When Ca3Pt6SiB2 (space group R-3m, no. 166) is calculated with DFT (r2SCAN), the atomic volume is 16.1 A^3/atom.
We ran DFT (r2SCAN) on VPd2Pt8 (space group C2/m, no. 12) and found that its atomic volume is 15.0 A^3/atom.
We ran DFT (r2SCAN) on Ca2CeTaN4 (space group P2/m, no. 10) and found that its atomic volume is 13.8 A^3/atom.
We ran DFT (r2SCAN) on KTeOF3 (space group P21, no. 4) and found that its atomic volume is 19.2 A^3/atom. In the lab, KTeOF3 (P21) shows a volume of 20.70 Å³/atom (diffraction).
When Cs7Np3O6Cl12 (space group I-43d, no. 220) is calculated with r²SCAN+U, the atomic volume is 30.9 A^3/atom.
We ran DFT (r2SCAN) on Co3Ni3Pt (space group P63/m, no. 176) and found that its atomic volume is 11.4 A^3/atom.
When Rb2Hg2SnBr8 (space group C2/m, no. 12) is calculated with r²SCAN+rVV10, the atomic volume is 33.4 A^3/atom.
We ran r²SCAN+rVV10 on Ba6AsP2 (space group C2/m, no. 12) and found that its atomic volume is 49.2 A^3/atom.
We ran DFT (r2SCAN) on La2AuSn (space group Amm2, no. 38) and found that its atomic volume is 30.4 A^3/atom.
When SrGa2Si2 (space group I4/mmm, no. 139) is calculated with DFT (r2SCAN), the atomic volume is 20.4 A^3/atom.
When Ta4NiP (space group P4/mcc) is calculated with DFT (r2SCAN), the atomic volume is 15.4 A^3/atom.
We ran DFT (r2SCAN) on TiCo2Sn2 (space group Pmmn, no. 59) and found that its atomic volume is 16.4 A^3/atom.
When Sc4Rh3Ge (space group Pmmm) is calculated with DFT (r2SCAN), the atomic volume is 17.1 A^3/atom.
We ran DFT (r2SCAN) on PuO(OH) (space group P21/m) and found that its atomic volume is 12.4 A^3/atom.
We ran r²SCAN+rVV10 on CoV2S6 (space group C2/m, no. 12) and found that its atomic volume is 17.1 A^3/atom.
We ran DFT (r2SCAN) on YIrSi3 (space group I4mm, no. 107) and found that its atomic volume is 17.0 A^3/atom.
We ran r²SCAN+rVV10 on C20H28N6O6 (space group P-1, no. 2) and found that its atomic volume is 8.4 A^3/atom.
We ran DFT (r2SCAN) on Sr6CdSn(BO3)6 (space group R-3, no. 148) and found that its atomic volume is 12.5 A^3/atom.
When Li2CuBr4 (space group C2/m, no. 12) is calculated with r²SCAN+U, the atomic volume is 23.1 A^3/atom.
When CuZnAuO4 (space group Imma, no. 74) is calculated with DFT (r2SCAN), the atomic volume is 12.9 A^3/atom.
When Ag2Au8Ge (space group P4/mmm) is calculated with DFT (r2SCAN), the atomic volume is 18.0 A^3/atom.
When Y8Pt3Te4S (space group R-3m, no. 166) is calculated with r²SCAN+rVV10, the atomic volume is 26.5 A^3/atom.
We ran r²SCAN+rVV10 on CsTaCl6 (space group C2/c, no. 15) and found that its atomic volume is 28.2 A^3/atom.
We ran DFT (r2SCAN) on CrZn2Ga (space group P4/mmm) and found that its atomic volume is 14.3 A^3/atom.
We ran DFT (r2SCAN) on CaLa2YRh (space group P4/mmm, no. 123) and found that its atomic volume is 35.8 A^3/atom.
When moganite-type AlPO4 is calculated with DFT (r2SCAN), the atomic volume is 12.9 A^3/atom. When it is measured, the volume is 12.82 Å³/atom (300 K, diffraction).
We ran DFT (r2SCAN) on Y2Ni7P4 (space group Pmn21) and found that its atomic volume is 13.2 A^3/atom.
When ScCuGa (space group P-6m2, no. 187) is calculated with DFT (r2SCAN), the atomic volume is 16.4 A^3/atom.
We ran DFT (r2SCAN) on AuGa (space group I4/mcm, no. 140) and found that its atomic volume is 23.3 A^3/atom. Experimentally, AuGa (Pnma) has a volume of 17.14 Å³/atom (diffraction).
We ran DFT (r2SCAN) on Mg3Ni2Ge2 (space group Pbcm, no. 57) and found that its atomic volume is 16.1 A^3/atom.
We ran DFT (r2SCAN) on Cu3Si (space group Fm-3m, no. 225) and found that its atomic volume is 11.7 A^3/atom.
When La5Ag2Sb (space group I4/mcm, no. 140) is calculated with DFT (r2SCAN), the atomic volume is 31.1 A^3/atom.